Calculated properties

formula; space group; case; method; result
C2 Mo2 Ni1; I4/mmm, #139; -; DFT (r2SCAN); formation enthalpy 0.04 eV/atom
ordered RbAcSe0.5S1.5; R3m, #160; -; derived from G0W0 with the Bethe-Salpeter equation (from r²SCAN); calculated absolute difference between the optical band gap and 3.9 eV 0.15 eV
Co3 Cr2 F15; Pnma, #62; transition: Néel; r²SCAN+U fit to orders, Monte Carlo; Néel temperature from energy mapping 254 K
Li1 Mn2 N1 Rh1; P4/mmm, #123; -; DFT (r2SCAN); average volume per atom 11.5 Å³ per atom
Br1 Mg2 N1; Pna2_1, #33; -; DFT (PBE); calculated electronic band gap 1.95 eV
Al1 F4 Tl1; I4/mcm, #140; -; hybrid DFT (HSE06); calculated smallest direct gap 5.39 eV
B2 C1 S1; Pna2_1, #33; -; hybrid DFT (HSE06); calculated electronic band gap 2.35 eV
Cr1 O4 Ta1; I4_1md, #109; -; DFT (PBE); formation enthalpy -2.47 eV/atom
As4 Ca1 K1 Ru4; P4/mmm, #123; -; DFT (r2SCAN); "G-modulus 41 GPa; modulus of elasticity 101 GPa"
Cu1 O1 Rb1; Cmcm, #63; -; r²SCAN+rVV10; net spin moment 0.00 μB/atom
Mg1 Ni3 O4; Pm-3m, #221; -; a Pourbaix diagram (r²SCAN+U, with tabulated energies of ions and oxides); "peak proportion of atoms other than oxygen and hydrogen passing into solution or the gas phase in the 0.6 to 1.5 V window at pH 14 75 %; volume of oxygen-bearing solid products relative to the original volume at the maximum Pourbaix decomposition energy (pH 14, 0.6 to 1.5 V) 1.5; maximum aqueous decomposition free energy ΔG_pbx between 0.6 and 1.5 V at pH 14 0.17 eV/atom"
F6 Nb1 Rb1; Cmcm, #63; -; DFT (PBE); "crystal density 1.97 g cm⁻³; energy above the convex hull of competing phases 11 meV/atom; cohesive energy (E_coh) 5.01 eV/atom"